First-principles data

Within DFT (PBEsol), B27-TiB is found to have a lattice parameter a of 6.058 Å, a b-axis lattice constant of 3.034 Å, a c of 4.527 Å, a crystallographic density Dx of 4.684 g/cm³, a nearest-neighbor distance averaged over all atoms of 2.070 Å and a minimum nearest-neighbour distance of 1.805 Å. Experimentally, TiB (Pnma) has a = 6.14, b = 3.06, c = 4.57 Å (polycrystal, Debye-Scherrer X-ray powder diffraction, on the paper's own axes) and a density of 4.57 g/cm³.
Within DFT (PBEsol), trigonal HfZrTiN3 (space group P3m1, no. 156) is found to have a lattice parameter a of 3.137 Å and a c of 7.636 Å.
Within DFT (PBE), Si7Ge (space group P-43m) (remark: doubtful: it includes the strain energy of another functional's geometry) is found to have a mixing enthalpy (reference states: Si and Ge, both in space group Fd-3m) of 7.042 meV/atom.
Li6SbBi (space group R-3m) (under -0.5% of biaxial strain in the (0001) plane ({111} on the underlying cubic axes)) was studied in DFT (PBEsol), where its lattice parameter a equals 4.621 Å and its c equals 22.75 Å.
Within r2SCAN meta-GGA, the (010) surface of AlTaO4 (space group Pbcn) (11.3 Å film) is found to have an electron affinity (EA) of 3.48 eV.
A (110) surface slab of TaC (thickness of about 8 Å, with substitution of the outermost Ta by Nb) was studied in DFT (PBEsol), where its nearest-neighbor distance averaged over all atoms equals 2.031 Å, its z_max − z_min of the atomic positions equals 6.861 Å and its separation between a replacement atom and the closest atom in the rest of the thin film equals 2.003 Å.
Within SevenNet-0 (machine-learned potential), a (10-10) slab of rhombohedral CoNi (space group R-3m, no. 166) (thickness t = 4.9 Å) is found to have a surface energy γ of 2.26 J/m^2.
Within DFT (PBE), a (101) slab of tetragonal KNi2S2 (space group I4/mmm, no. 139) (thickness t = 11.0 Å) is found to have a N(E) within ~0.2 eV of EF of 0.999 states/eV per atom, a spin polarization near EF of -23.52 % and a highest spin moment of any atom of 0.565 μ_B.
Within DFT (PBEsol), a (010) slab of monoclinic SnGeTe2 (space group Cm, no. 8) (thickness t = 8.6 Å) is found to have a valence band maximum below the vacuum level of 4.51 eV.
CuNiSe2 (space group P3m1) was studied in SevenNet-l3i5 (machine-learned potential), where its mean atomic volume equals 19.0 A^3/atom.
Within PBE+D3, thallium-site tin in B2 MgTl (space group Pm-3m, no. 221) (6.25% Sn doping) is found to have a N(E) within ~0.4 eV of EF of 0.402 states/eV per atom.
Within DFT (PBE), a (010) slab of orthorhombic RhCo (space group Amm2, no. 38) (thickness t = 7.4 Å) (remark: doubtful: it includes the strain energy of another functional's geometry) is found to have a surface energy γ of 2.25 J/m^2.
Within PBE+D3(BJ), titanium-site hafnium in monoclinic ZrTiTe4 (space group P2/m, no. 10) (site fraction 1/4) is found to have a N(E) within ~0.4 eV of EF of 0.411 states/eV per atom.
Within DFT-LDA, silicon-site manganese in tetragonal Ge4Si (space group I-4m2, no. 119) (site fraction 1/6) (remark: doubtful: it includes the strain energy of another functional's geometry) is found to have a substitution energy E_sub of 2.52 eV.
A (11-20) slab of hexagonal MgZnO2 (space group P-6m2, no. 187) (thickness t = 5.2 Å) was studied in rigid-ion Morse (force field), where its surface energy γ equals 1.15 J/m^2.
Within rev-vdW-DF2, a sheet of MnZnBr4 (space group P2/m) (1 layer) is found to have a nearest-neighbor distance averaged over all atoms of 2.647 Å, a z_max − z_min of the atomic positions of 3.029 Å, a lattice parameter a of 3.786 Å and a b-axis lattice constant of 6.585 Å.
Within PBEsol+D3(BJ), a neutral cadmium vacancy in rhombohedral CdZnTe2 (space group R3m, no. 160) (periodic cell with 28 atoms) (remark: doubtful: the moment doesn't fit the electron count, so bands are partly filled on this k-mesh) is found to have a total spin moment ms of the cell of 0.510 μ_B and a highest spin moment of any atom of 0.091 μ_B.
The (110) surface of MgCd (space group Pmma) (5.5 Å film) was studied in DFT (PBE), where its E_vac − EF equals 4.05 eV.
An atomically thin sheet of Janus PtSSe (space group P3m1, no. 156) (2 monolayers) was studied in PBE+D3(BJ), where its energy of cleavage equals 0.71 J/m^2.
Within DFT-LDA, a (110) slab of tetragonal Pb2SSe (space group P4mm, no. 99) (thickness t = 18.4 Å) is found to have an electron affinity (EA) of 3.76 eV.
tetragonal LiCu (space group P4/mmm, no. 123) was studied in MACE-MPA-0 (machine-learned potential) (remark: doubtful: the cell and its end members may not have kept one structure), where its mixing enthalpy (reference states: Li and Cu, both in space group Fm-3m) equals -24.66 meV/atom.
A (110) surface slab of CdGeAs2 (roughly 8 angstroms thick, using the ordered phase's crystallographic axes) was studied in HSEsol, where its computed Eg (direct) equals 1.404 eV.
Within PW91, ZrTiNi8As4 (space group Cmmm) is found to have a N(E) within ~0.4 eV of EF of 0.761 states/eV per atom.
A neutral carbon vacancy in hexagonal TiC (space group P63/mmc, no. 194) (in the carbon-rich limit, using a cell of 32 atoms) was studied in r2SCAN meta-GGA, where its energy of formation equals 1.96 eV.
A (100) slab of tetragonal GaAl4As5 (space group I-4, no. 82) (thickness t = 9.0 Å) was studied in HSE06 hybrid DFT, where its valence band maximum below the vacuum level equals 5.28 eV.
A neutral Pt vacancy in IrPt (space group R-3m) (32-atom cell) was studied in MS2, where its N(E) within ~0.4 eV of EF equals 1.258 states/eV per atom.
monoclinic Cd4HgTeSe4 (space group Cm, no. 8) was studied in Stillinger-Weber (force field), where its mean atomic volume equals 28.9 A^3/atom.
zinc blende AlP (space group F-43m, no. 216) was studied in PET-MAD-S 1.6 (machine-learned potential), where its enthalpy of formation equals -0.74 eV atom⁻¹. Experiment gives it a formation enthalpy of -164.4 kJ/mol (zincblende, 298.15 K).
Within DFT (PBEsol), molybdenum-site niobium in hexagonal MoN2 (space group P63/mmc, no. 194) (site fraction 1/8) is found to have a substitution energy E_sub of -0.35 eV.
Within RPBE, titanium-site antimony in cubic TiSnO4 (space group F-43m, no. 216) (site fraction 1/4) is found to have a total spin moment ms of the cell of 1 μ_B and a highest spin moment of any atom of 0.171 μ_B.
Within DFT (PBE), the (001) surface of RbF (space group Fm-3m) (5.5 Å film) is found to have a computed Eg (direct) of 4.802 eV. In the lab, bulk RbF (Fm-3m) shows an optical gap of 9.5 eV (lowest absorption peak).
Within DFT (PBE), a (11-20) slab of hexagonal ZrNbN2 (space group P-6m2, no. 187) (thickness t = 9.2 Å) is found to have a surface energy γ of 2.30 J/m^2.